{"compound": "barium rhodium oxide Ba3RhO5", "space_group": "Immm, orthorhombic", "system": "(110) face", "method": "DFT-r2SCAN", "specific surface energy [J m⁻²]": 0.88}
{"compound": "Sr-Pd-Zn compound Sr2Pd2Zn15", "space_group": "R-3m, rhombohedral", "method": "DFT-r2SCAN", "ρ(300 K) [μΩ·cm]": 25.4}
{"compound": "titanium vanadium oxide TiV2O4", "space_group": "Imma, orthorhombic", "system": "temperature: 300, grain: 50", "method": "Boltzmann equation in the hybrid HSE06", "average fractional linewidth Γ/ω at T = 300 K from the HSE06 phonon BTE [%]": 2.21, "wave-like tunneling fraction of κ_L at 300 K from the Boltzmann transport equation with HSE06 [%]": 3.85}
{"compound": "Cl1 S1 V1", "space_group": "C2/m, monoclinic", "method": "r2SCAN+rVV10", "Λ at κ_cum/κ_L = 0.5 (r2SCAN phonon BTE, 300 K) [nm]": 38.2, "four-phonon contribution to the total scattering rate of heat-carrying phonons at 300 K (BTE, r2SCAN) [%]": 4.5, "increase in lattice thermal conductivity on isotopic purification at 300 K (dispersion-corrected r2SCAN) [%]": 1.42}
{"compound": "copper cadmium oxide Cu2CdO4", "space_group": "I41/a, tetragonal", "method": "r2SCAN+U+rVV10", "mass per unit volume [g/cm³]": 6.84, "energy above the convex hull of competing phases [meV per atom]": -6}
{"compound": "PdSe2", "space_group": "C2/c", "expt.": "PdSe2 (distorted pyrite-type orthorhombic, Pbca): density = 6.77 g/cm³", "method": "r2SCAN+rVV10", "mass per unit volume [g/cm³]": 7.17, "energy above the convex hull of competing phases [meV per atom]": -47, "atomisation energy per atom [eV per atom]": 3.61, "electronic DOS g(E_F) [per eV per atom]": 0.04}
{"compound": "barium yttrium silver selenide BaYAgSe3", "space_group": "Cmcm, orthorhombic", "method": "HSEsol", "ΔE_f [eV per atom]": -1.80}
{"compound": "As4 Be1 Ge2 Zn1", "space_group": "I-4, tetragonal", "method": "DFT-r2SCAN", "mean atomic volume [Å³/atom]": 21.1}
{"compound": "K-Pb compound KPb", "space_group": "I41/acd, tetragonal", "method": "AMSET without the carriers' screening of phonons (r2SCAN's bands fitted to HSE06's, with spin-orbit coupling)", "AMSET hole drift mobility at T = 600 K [cm²/Vs]": 5, "maximum p-type power factor at 600 K from AMSET [μW/(cm K²)]": 2.7, "Seebeck coefficient calculated with AMSET at 600 K and a hole concentration of 10¹⁹ cm⁻³ [μV K⁻¹]": 394, "ZT_max (p-type, T = 600 K, κ_ph assumed)": 0.15, "AMSET hole mobility along the second-best axis at 600 K [cm²/Vs]": 6, "1/τ_POP (holes, pure crystal, 600 K) [per ps]": 179.2}
{"compound": "silver magnesium gallium sulfide AgMg2GaS4", "space_group": "Pmn21, orthorhombic", "system": "temperature: 300", "method": "r2SCAN+rVV10", "lattice thermal conductivity κ_L in the c direction at 300 K from the phonon BTE with the r2SCAN functional [W m⁻¹ K⁻¹]": 2.73}
{"compound": "B36 C1 Ge9 Mg3", "space_group": "R3m, rhombohedral", "method": "DFT-r2SCAN", "remark": "without LO-TO splitting", "highest phonon wavenumber at q = 0 (without LO–TO splitting) [cm^-1]": 1062}
{"compound": "tungsten germanide W5Ge3", "space_group": "I4/mcm, tetragonal", "system": "(101) face", "method": "DFT-r2SCAN", "specific surface energy [J m⁻²]": 1.56}
{"compound": "scandium hafnium nitride Sc5HfN6", "space_group": "C2/m, monoclinic", "method": "DFT-r2SCAN", "mass per unit volume [g/cm³]": 5.93, "energy above the convex hull of competing phases [meV per atom]": -12, "atomisation energy per atom [eV per atom]": 6.80, "electronic DOS g(E_F) [per eV per atom]": 0.13}
{"compound": "Mg-Ag compound Mg7Ag2", "space_group": "P-3m1, trigonal", "method": "DFT-r2SCAN", "mass per unit volume [g/cm³]": 3.53, "energy above the convex hull of competing phases [meV per atom]": 41, "atomisation energy per atom [eV per atom]": 2.05, "electronic DOS g(E_F) [per eV per atom]": 0.29}
{"compound": "barium tungsten oxide Ba2W3O10", "space_group": "C2/m, monoclinic", "method": "Boltzmann equation in r2SCAN+rVV10", "remark": "without scattering by electrons", "κ_L,max/κ_L,min at 300 K (r2SCAN, BTE)": 1.18, "300 K lattice thermal conductivity (LTC) in the lowest-κ direction from r2SCAN Boltzmann transport calculations [W m⁻¹ K⁻¹]": 2.58, "Tr(κ_L)/3 at 300 K from DFT (r2SCAN) and the Boltzmann transport equation [W m⁻¹ K⁻¹]": 2.77, "r²SCAN+rVV10 κ_l,avg at T = 300 K and grain size d = 20 nm [W m⁻¹ K⁻¹]": 1.55}
{"compound": "Cd3 S1 Te2", "space_group": "P3m1, trigonal", "system": "gap: HSE06, wavelength: 589, thickness: 500", "method": "HSE06 (with r2SCAN's spin-orbit coupling added)", "computed E_g (with SOC) [eV]": 0.74, "computed direct–fundamental bandgap difference ΔE_g with spin-orbit coupling (SOC) [eV]": 0.00}
{"compound": "LaY5Cu4", "space_group": "P4/mmm", "system": "(001) surface", "method": "DFT-r2SCAN", "specific surface energy [J m⁻²]": 0.86}
{"compound": "hafnium titanium nitride HfTi2N2", "space_group": "Immm, orthorhombic", "method": "r2SCAN+DMFT at 600 K with no U on the anions", "DMFT optical spectral weight below 0.5 eV relative to band theory [%]": 97, "T_vis of a 10 nm film from DMFT [%]": 23.6, "α_sol (flat metal surface, DMFT) [%]": 46, "DMFT absorption coefficient at 633 nm [per μm]": 58.6, "reflectance at a wavelength of 633 nm from dynamical mean-field theory [%]": 52, "PM-phase bandgap E_g in the DMFT calculation of optical spectra [eV]": 0.0}
{"compound": "SnSe2", "space_group": "I-42d", "method": "a photodiode's simulation (drift-diffusion, with HSE06's gap and AMSET on r2SCAN's bands)", "photodiode 3 dB bandwidth [GHz]": 7.16, "bandwidth × quantum efficiency [GHz]": 7.16, "saturation photocurrent density [A/cm²]": 526.5, "photodiode quantum efficiency (QE) at 213 nm [%]": 100}
{"compound": "Ruddlesden–Popper Sr4Ti3O10", "expt.": "electronic permittivity = 4.7 (powder, infrared reflectivity fit)", "method": "DFT-r2SCAN", "r2SCAN electronic dielectric constant": 5.09}
{"compound": "Ag3 N1 O3 Se1", "space_group": "R3c, rhombohedral", "method": "ensemble Monte Carlo (on r2SCAN's valleys corrected by HSE06)", "(v_peak − v_d(2E_peak))/v_peak for electrons at 600 K [%]": 24, "peak drift velocity v_p of electrons at 600 K [10⁷ cm/s]": 0.991, "E-field to attain 90% of max. electron velocity (600 K) [kV/cm]": 260, "electron drift mobility in the field direction from Monte Carlo simulation at 600 K [cm²/Vs]": 40, "threshold field E_th for peak electron velocity at 600 K [kV/cm]": 360, "average energy per electron at 600 K in an electric field of 100 kV/cm [eV]": 0.096}
{"compound": "chalcopyrite CuBSe2", "space_group": "I-42d", "system": "temperature: 300", "method": "Boltzmann equation in the hybrid HSE06", "mean phonon thermal conductivity at 300 K from Boltzmann transport with the HSE06 hybrid functional [W m⁻¹ K⁻¹]": 6.50, "smallest eigenvalue of κ_lat (HSE06, phonon BTE, T = 300 K) [W m⁻¹ K⁻¹]": 6.22, "highest-to-lowest directional ratio of lattice thermal conductivity κ_l at 300 K obtained by solving the BTE with HSE06": 1.14, "average fractional linewidth Γ/ω at T = 300 K from the HSE06 phonon BTE [%]": 1.55, "wave-like tunneling fraction of κ_L at 300 K from the Boltzmann transport equation with HSE06 [%]": 2.80}
{"compound": "double perovskite calcium magnesium tungstate", "expt.": "volume = 11.60 Å³/atom (293 K, diffraction)", "method": "DFT-r2SCAN", "mean atomic volume [Å³/atom]": 11.6}
{"compound": "RbNdTe4", "space_group": "P4/nbm", "method": "DFT-r2SCAN", "phononic thermal conductivity κ_ph parallel to the crystallographic a axis at 300 K from the BTE at the r2SCAN level [W m⁻¹ K⁻¹]": 1.41, "lattice thermal conductivity along the b axis at 300 K (BTE, r2SCAN) [W m⁻¹ K⁻¹]": 1.41, "lattice thermal conductivity κ_L in the c direction at 300 K from the phonon BTE with the r2SCAN functional [W m⁻¹ K⁻¹]": 0.48, "Λ at κ_cum/κ_L = 0.5 (r2SCAN phonon BTE, 300 K) [nm]": 18.1, "r2SCAN-BTE orientationally averaged lattice thermal conductivity at 300 K in the isotopically pure limit [W m⁻¹ K⁻¹]": 1.11, "four-phonon contribution to the total scattering rate of heat-carrying phonons at 300 K (BTE, r2SCAN) [%]": 7.7}
{"compound": "Hf3 N2 O3", "space_group": "Cmcm, orthorhombic", "method": "HSE06+D3", "magnetic moment per atom [μB per atom]": 0.00}
{"compound": "MnNiSi", "space_group": "P63/mmc", "method": "DFT-r2SCAN", "mass per unit volume [g/cm³]": 6.59, "energy above the convex hull of competing phases [meV per atom]": 71, "atomisation energy per atom [eV per atom]": 4.64, "electronic DOS g(E_F) [per eV per atom]": 0.46}
{"compound": "Sc2SiO5", "space_group": "C2/c", "method": "DD-r2SCANH", "DD-r²SCANH E_g(min. direct) − E_g(fundamental) [eV]": 0.11}
{"compound": "scandium niobium carbide ScNb3C4", "space_group": "Pm-3m, cubic", "method": "DFT-r2SCAN", "current spin polarisation (positive for majority spin) [%]": 0.00, "minimum plasma frequency over all directions [eV]": 5.77, "largest principal plasma frequency [eV]": 5.77, "ρλ product [10⁻¹⁶ Ω m²]": 10.7, "best-axis resistivity scaling figure of merit ρ_0 × λ [10⁻¹⁶ Ω m²]": 10.7, "ρλ figure of merit along the least favorable axis [10⁻¹⁶ Ω m²]": 10.7}
{"compound": "calcium lanthanum tantalum oxide Ca2LaTaO6", "space_group": "Pc, monoclinic", "method": "DFT-r2SCAN", "K_0 [GPa]": 140}
{"compound": "barium neodymium sulfide BaNd2S4", "space_group": "I-42d, tetragonal", "method": "r2SCAN with independent particles and HSE06's gap, where absorption reaches 1 per μm", "remark": "by direct transitions alone, 0.41 eV above the indirect gap", "photon energy at α = 1 × 10⁴ cm⁻¹ [eV]": 3.18}
{"compound": "zinc aluminum silicide ZnAl2Si", "space_group": "P4/mmm, tetragonal", "system": "(211) face", "method": "r2SCAN+rVV10", "vacuum work function [eV]": 4.23}
{"compound": "B2 strontium oxide", "expt.": "SrO (NaCl type, Fm-3m): formation enthalpy = -592 kJ/mol (298 K)", "method": "DFT-r2SCAN", "ΔE_f [eV per atom]": -2.60}